DFT results

sodium gold fluoride NaAuF<sub>4</sub> (space group P4/mbm, no. 127) by DFT (PBEsol) => mean atomic volume 14.3 A^3/atom; vs observed: NaAuF4 (I4/mcm): volume 13.90 Å³/atom (diffraction)
Li2LaIn (space group P63/mmc) by DFT (r2SCAN) => magnetization M 0.14 μ_B/atom
calcium rhenium silicide CaRe<sub>2</sub>Si<sub>2</sub> (space group I4/mmm, no. 139) by the learned potential PET-MAD, at its own relaxed structure and not DFT's => equilibrium volume predicted by a machine-learned interatomic potential 17.04 A^3/atom, MLFF-predicted E<sub>form</sub> after MLFF relaxation -0.322 eV atom⁻¹, energy relative to competing phases from a machine-learning potential at its own optimized geometries 97 meV/atom
Na4Sn3F10 (space group C2/c) by DFT (r2SCAN) => mass density 3.62 g/cm3, E<sub>hull</sub> (compound itself excluded from the hull) -9 meV/atom, cohesive energy E<sub>c</sub> 4.05 eV atom⁻¹; vs observed: density 3.42 g/cm³ (single crystal, X-ray diffraction)
BaAg2S2 (space group P-3m1) by DFT (r2SCAN) => electron density-of-states effective mass 0.22 m_e, m*<sub>e</sub> along the lightest axis 0.22 m_e, m*<sub>e</sub> along the heaviest axis 0.25 m_e, energy separation to the next conduction band at the CBM 1.76 eV, valence-band DOS effective mass 1.60 m_e, m<sub>h</sub>* along the lightest direction 0.74 m_e
Sr<sub>2</sub>H<sub>2</sub>IBr (space group P4mm, no. 99) by G0W0 with spin-orbit coupling => calculated energy band gap 5.58 eV
zirconium telluride Zr<sub>3</sub>Te<sub>2</sub> (space group I4/mmm, no. 139) by isotropic Eliashberg theory in PBEsol => superconducting transition temperature from isotropic Eliashberg theory 0.0 K
CsCd2Sb2 (space group I4/mmm) by DFT (r2SCAN) => heat of formation -0.36 eV atom⁻¹
gallium sulfide Ga<sub>2</sub>S<sub>3</sub> (space group R-3m, no. 166) by r²SCAN+D4 => mass density 4.14 g/cm3, E<sub>hull</sub> (compound itself excluded from the hull) 150 meV/atom; vs observed: Ga2S3 (Cc): density 3.7 g/cm³
magnesium chloride MgCl<sub>2</sub> (space group I-42d, no. 122) by r²SCAN+rVV10 => mean atomic volume 26.6 A^3/atom; vs observed: MgCl2 (P-3m1): volume 22.68 Å³/atom (diffraction)
LiCrSe2 (space group R-3m) by DFT (r2SCAN) => mean atomic volume 18.6 A^3/atom
BiZrSbS5 (space group Cm) by r²SCAN+rVV10 => mean atomic volume 26.4 A^3/atom
CaGe<sub>2</sub>S<sub>5</sub> (space group Fd-3m, no. 227) by r²SCAN+rVV10 => heat of formation -0.86 eV atom⁻¹
lithium beryllium silicide Li<sub>2</sub>Be<sub>3</sub>Si (space group P6<sub>3</sub>/mmc, no. 194) by DFT (r2SCAN) => mass density 1.72 g/cm3, E<sub>hull</sub> (compound itself excluded from the hull) 89 meV/atom, cohesive energy E<sub>c</sub> 3.26 eV atom⁻¹, density of states at the Fermi level 0.07 per eV per atom
intermetallic RhSn (space group P-62m, no. 189), NM calculation by DFT (r2SCAN) => heat of formation -0.49 eV atom⁻¹
SrTlIn (space group P63mc), wavelength: 275, thickness: 10 by r²SCAN, from the optical spectrum => Drude plasma frequency 2.01 eV
Sr<sub>3</sub>Sc<sub>2</sub>O<sub>5</sub>I<sub>2</sub> (space group Cmmm, no. 65) by r²SCAN+rVV10 => heat of formation -3.17 eV atom⁻¹
ZrTe3Cl6 (space group P2) by HSE06 with spin-orbit coupling => HSE06 valence-band-edge Rashba constant 0.55 eV Å, overall single-axis fraction of the CBM spin texture (HSE06) 70 %, offset of the smallest direct gap above the band gap from the HSE06 hybrid functional with spin-orbit interaction 0.08 eV, overall proportion of VBM spin polarization along one axis from HSE06 80 %, HSE06 VBM valley splitting 0.000 meV
In<sub>3</sub>P<sub>4</sub>H<sub>3</sub> (space group P6<sub>3</sub>mc, no. 186) by hybrid DFT (HSE06) => calculated energy band gap 1.95 eV
platinum zinc germanide Pt<sub>4</sub>Zn<sub>3</sub>Ge<sub>5</sub> (space group P-43m, no. 215) by DFT (r2SCAN) => heat of formation -0.39 eV atom⁻¹
cubic SrTaO<sub>3</sub> by DFT (r2SCAN) => mean atomic volume 13.1 A^3/atom
CeThPoO<sub>6</sub> (space group Imm2, no. 44) by DFT (PBEsol) => magnetization M 0.00 μ_B/atom
intermetallic Sc<sub>2</sub>ReOs<sub>3</sub> (space group P6<sub>3</sub>/mmc, no. 194) by anisotropic Eliashberg theory in PBEsol => anisotropic Eliashberg T<sub>c</sub> 12.0 K
CaICl<sub>3</sub> (space group Cm, no. 8) by r²SCAN+rVV10 => mass density 2.95 g/cm3, E<sub>hull</sub> (compound itself excluded from the hull) 86 meV/atom, cohesive energy E<sub>c</sub> 3.22 eV atom⁻¹
thorium iridium phosphide ThIrP (space group P6<sub>3</sub>/mmc, no. 194) by DFT (r2SCAN) => mean atomic volume 20.0 A^3/atom
lanthanum osmium iodide La<sub>2</sub>Os<sub>2</sub>I (space group C2/m, no. 12) by r²SCAN+rVV10 => heat of formation -0.68 eV atom⁻¹
Zr<sub>2</sub>BTe (space group P6<sub>3</sub>/mmc, no. 194) by DFT (PBEsol) => ρ(300 K) 34.2 micro-ohm cm
calcium magnesium silicide CaMg<sub>2</sub>Si<sub>2</sub> (space group P4/mmm, no. 123) by DFT (PBEsol) => resistivity of a square wire of width 8 nm at 300 K 28.9 micro-ohm cm
TaWTe (space group P4/nmm) by optB86b-vdW => magnetization M 0.00 μ_B/atom
Sc(SCN)S (space group P2<sub>1</sub>/m, no. 11) by LDA, of the electrons alone, at long wavelengths => index of refraction (n) 2.348, birefringence 0.401
cesium rubidium sulfide CsRbS (space group Pnma, no. 62) by the Bethe-Salpeter equation (on r²SCAN's bands) => BSE-calculated electron–hole binding energy of the lowest-lying spin-singlet exciton 0.376 eV, energy of the first bright exciton relative to the lowest singlet exciton 187 meV
copper titanium sulfide CuTiS<sub>2</sub> (space group Pm, no. 6) by r²SCAN+rVV10 => calculated energy band gap 0.00 eV